DFT results

Compound & Space group & System & experimental value & Method & Remark & Result \\
\hline
cubic diamond (carbon) & - & +3% biaxial strain in the (001) plane & unstrained C (diamond, Fd-3m): density = 3.51 g/cm³ (type IIa) & PBEsol & - & mass per unit volume 3.377 g/cm³; mean nearest-neighbour (NN) spacing 1.566 Å; minimum first-shell coordination distance d_min of C 1.566 Å; first-shell C bond distance (max.) 1.566 Å; lattice strain perpendicular to the (001) planes -0.765 % \\
In2O3 (indium oxide) & No. 60 & +1.5% biaxial strain in the (001) plane, other dimensions held & unstrained In2O3 (cubic, Ia-3): band gap = 2.8 eV & r2SCAN & - & calculated minimum direct band gap 1.375 eV \\
PdH & Fm-3m & - & a = 4.1 Å (NaCl type, approximate value) & r2SCAN & - & unit-cell edge length a 4.107 Å; mass per unit volume 10.30 g/cm³; mean nearest-neighbour (NN) spacing 2.053 Å; minimum first-shell coordination distance d_min of Pd 2.053 Å; first-shell Pd bond distance (max.) 2.053 Å \\
Tl2TeCl6 & No. 225 & at 1 GPa & - & HSEsol & - & calculated band-gap energy 2.96 eV \\
Fe5Co4Pd & No. 123 & -1% biaxial strain in the (001) plane & - & vdW-DF-C09 & doubtful: the k-mesh, or the interpolation on it, may be too coarse & electronic density of states near the Fermi level (within about 0.2 eV) 0.728 states/eV per atom; spin polarization near the Fermi level -56.50 % \\
HfZrO4 (HZO) & No. 166 & - & - & vdW-DF-cx & - & calculated band-gap energy 3.50 eV \\
V3Sb2 & R-3m & -2% biaxial strain in the (0001) plane & - & r2SCAN & - & lattice strain perpendicular to the (0001) planes 1.048 % \\
CdGeCl6 & - & sheet & - & HSE06 & - & IP 8.68 eV \\
GeWO5 & No. 107 & - & - & HSE06@PBE & - & calculated band-gap energy 3.63 eV \\
CsLiS & No. 194 & - & - & PET-OMAD-S+D3(BJ) (machine-learned potential) & - & Voigt–Reuss–Hill shear modulus 18.65 GPa; polycrystalline Young's modulus (Hill) 45.69 GPa; elastic stiffness c11 51.47 GPa; elastic stiffness c12 9.62 GPa; elastic stiffness c13 18.91 GPa; elastic stiffness c33 52.78 GPa \\
In3GaSe2S2 & No. 160 & -1% biaxial strain in the (0001) plane & - & LDA & - & electron effective mass 0.10 m0 \\
YAlS3 & R-3c & - & - & SevenNet-l3i5 (machine-learned potential) & - & softest optical mode frequency at q = 0 (negative if unstable) -129.7 cm-1 \\
LaScSi2O7 & No. 5 & - & - & PW91 & doubtful & orientationally averaged effective hole mass (harmonic average) 2.038 m0 \\
orthorhombic lanthanum chromite & - & spins alternating (110) planes & LaCrO3 (Pnma): volume = 11.71 Å³/atom (diffraction) & PBE & - & volume per atom 11.9 Å³ per atom \\
ScInO3 & No. 161 & +1.5% biaxial strain in the (10-10) plane, other dimensions held & - & PBE & - & orientationally averaged effective hole mass (harmonic average) 1.715 m0 \\
Hg2WO4 (mercurous tungstate) & - & 2D sheet & - & PBE & - & E_vac − E_CBM 3.71 eV \\
Zn2NbAsO7 & No. 12 & - & - & PBEsol & - & formation energy per atom -1.81 eV per atom \\
Mo2Zr2Se3Te5 & - & 2D sheet & - & r2SCAN & - & electronic density of states near the Fermi level (within about 0.2 eV) 0.594 states/eV per atom \\
ZrMo3N4 & No. 10 & - & - & SCAN & - & electronic density of states near the Fermi level (within about 0.2 eV) 0.447 states/eV per atom \\
Ag6InSn & No. 123 & -2% uniaxial strain along [001] & - & PBEsol & - & unit-cell edge length a 4.195 Å; lattice constant c 8.149 Å; mass per unit volume 10.20 g/cm³; mean nearest-neighbour (NN) spacing 2.920 Å; minimum first-shell coordination distance d_min of In 2.916 Å; first-shell In bond distance (max.) 2.966 Å \\
SiO2 & C2221 & +1% uniaxial strain along [001] & unstrained SiO2 (C2221): volume = 15.08 Å³/atom (diffraction) & non-SCC DFTB (tight binding) & - & volume per atom 14.1 Å³ per atom \\
Ge2Y2Te5 & P-3m1 & - & - & rVV10 & - & volume per atom 32.2 Å³ per atom \\
AlB2N3 & No. 38 & - & - & HSEsol & - & calculated minimum direct band gap 3.752 eV \\
Ba2HfPbO6 & I4/m & - & - & r2SCAN & - & average ε_∞ 4.747; polarization-averaged long-wavelength refractive index 2.179; Δn (n_e − n_o) 0.020 \\